Computed values

Within r2SCAN, LiSi8 (space group P-43m) is found to have a cell volume per atom of 18.4 Å3/atom.
K2LiVO4 (space group I-4) was studied in r2SCAN, where its magnetic moment equals 0.00 Bohr magnetons per atom.
NaLaS2 (space group I41/amd) was studied in r2SCAN, where its calculated density equals 3.67 g/cm^3, its energy above the lowest-energy combination of other phases equals -59 meV atom⁻¹ and its atomisation energy per atom equals 4.86 eV atom⁻¹.
Within r²SCAN+rVV10, Hg2SO4 (space group C2) is found to have a calculated density of 6.87 g/cm^3, an energy above the lowest-energy combination of other phases of 34 meV atom⁻¹ and an atomisation energy per atom of 3.32 eV atom⁻¹.
Mg2PdPt4Zn3 (space group Pmmm) was studied in r2SCAN, where its room-temperature resistivity equals 4.0 μΩ cm.
Al4CrO5(OH)5 (space group P21/m) was studied in r²SCAN+rVV10, where its cell volume per atom equals 7.9 Å3/atom.
AgCdVO4 (space group Cmcm) was studied in r2SCAN, where its E_f equals -1.66 eV atom⁻¹.
Within r²SCAN+rVV10, Na2NiO2 (space group Cmc21) is found to have a magnetic moment of 0.00 Bohr magnetons per atom.
Tc4Pt5B (space group R3m) was studied in r2SCAN, where its cell volume per atom equals 14.0 Å3/atom.
K2Si4O9 (space group C2) was studied in r2SCAN, where its cell volume per atom equals 16.1 Å3/atom. Experiment gives K2Si4O9 (P63/m) a volume of 12.00 Å³/atom (diffraction).
LuAgS2 (space group Pnma) was studied in an independent-particle absorption spectrum (r²SCAN, shifted to HSE06's gap), where its birefringence Δn at 589 nm equals 0.103, its n(589 nm) equals 2.65 and its calculated absorption onset offset E_onset − Eg equals 0.20 eV.
BiSeBr (space group Pmn21) was studied in r²SCAN+rVV10, where its magnetic moment equals 0.00 Bohr magnetons per atom.
Within r2SCAN, PaSe (space group Fm-3m) (spin-unpolarized) is found to have a cell volume per atom of 23.6 Å3/atom.
K2Na3Au5H15 (space group I4/mmm) was studied in an independent-particle absorption spectrum (r²SCAN, shifted to HSE06's gap) (remark: by direct transitions alone, 0.07 eV above the indirect gap), where its photon energy at which the absorption coefficient reaches 1 μm⁻¹ equals 1.33 eV.
Within HSE06, beta-NaGaO2 is found to have a cell volume per atom of 13.2 Å3/atom. Measurements on it find a volume of 13.12 Å³/atom (diffraction).
Zr3Sn (space group Cmcm) was studied in a learned potential, Reuss's bound at 300 K, on a structure that the potential relaxed and DFT didn't, where its Reuss bulk modulus at 300 K from a machine-learning interatomic potential equals 106.4 GPa.
Within r2SCAN, Al2BP3O12 (space group C2) is found to have a cell volume per atom of 15.3 Å3/atom.
LuYS3 (space group Cmcm) was studied in r2SCAN, where its magnetic moment equals 0.00 Bohr magnetons per atom.
Within r²SCAN, of the electrons alone, at long wavelengths, RbPd2Se3 (space group P-3m1) is found to have a double refraction of 1.507 and a refraction index of 3.210.
NbSeCl (space group P63mc) was studied in HSE06, where its calculated min. direct gap equals 1.95 eV.
VWP2 (space group Imm2) (wavelength: 633, thickness: 10) was studied in PBEsol, from the optical spectrum, where its intraband plasma energy ħω_p equals 4.14 eV.
CsRh2P2 (space group I4/mmm) (wavelength: 633, thickness: 10) was studied in r²SCAN+rVV10, where its lowest principal plasma energy equals 1.24 eV, its optical reflectivity at a wavelength of 633 nm equals 30 %, its −ε′/ε″ (633 nm) equals 0.00, its CIE L* equals 65, its colour coordinate a* equals -2 and its b* color value (+ yellow, − blue) equals -9.
Within r2SCAN, LiSn(CN2)N (space group R3m) is found to have an E_f of -0.19 eV atom⁻¹.
Within r2SCAN, CaLaAlO4 (space group I4mm) is found to have a maximum zone-center phonon frequency without the nonanalytic correction of 721 cm⁻¹, a wavenumber of the most intense infrared absorption band of 178 cm⁻¹, a fraction of the total IR intensity in the strongest line of 28 %, an IR intensity of the strongest mode of 1677 km/mol per formula unit and a ΣI_IR/V (all modes) of 70.93 km/mol per Å³.
Within r2SCAN, orthorhombic Bi2SiO5 (space group Cmc21) is found to have a conduction-band effective mass of 0.52 m₀.
Ba4PtGa2 (space group P-3m1) was studied in r2SCAN, where its E_f equals -0.58 eV atom⁻¹.
NaHfZrTe3 (space group R3m) was studied in PBEsol, where its phonon contribution to the resistivity at T = 300 K along the best-conducting axis equals 54.12 μΩ cm, its resistivity anisotropy ρ_max/ρ_min equals 47.71, its electron-phonon resistivity at 77 K in the Ziman approximation equals 15.59 μΩ cm, its temperature coefficient of the phonon-limited resistivity at 300 K equals 0.35 % per K, its Drude relaxation time at 300 K equals 11.2 fs and its ħω_p (PBEsol) equals 2.33 eV.
Within r2SCAN, Y4GaAlSi6 (space group P-6m2) is found to have a cell volume per atom of 19.6 Å3/atom.
Within r²SCAN+rVV10, orthorhombic Cd2SnO4 is found to have a calculated density of 7.70 g/cm^3, an energy above the lowest-energy combination of other phases of -17 meV atom⁻¹ and an atomisation energy per atom of 4.12 eV atom⁻¹.
K4AgBr5 (space group I4/m) was studied in r²SCAN+rVV10, where its cell volume per atom equals 32.2 Å3/atom.
Zr5SnSb3 (space group P63/mcm) was studied in r2SCAN, where its magnetic moment equals 0.00 Bohr magnetons per atom.
SbTe2 (space group P-3m1) was studied in vdW-DF3-opt2, where its magnetic moment equals 0.00 Bohr magnetons per atom.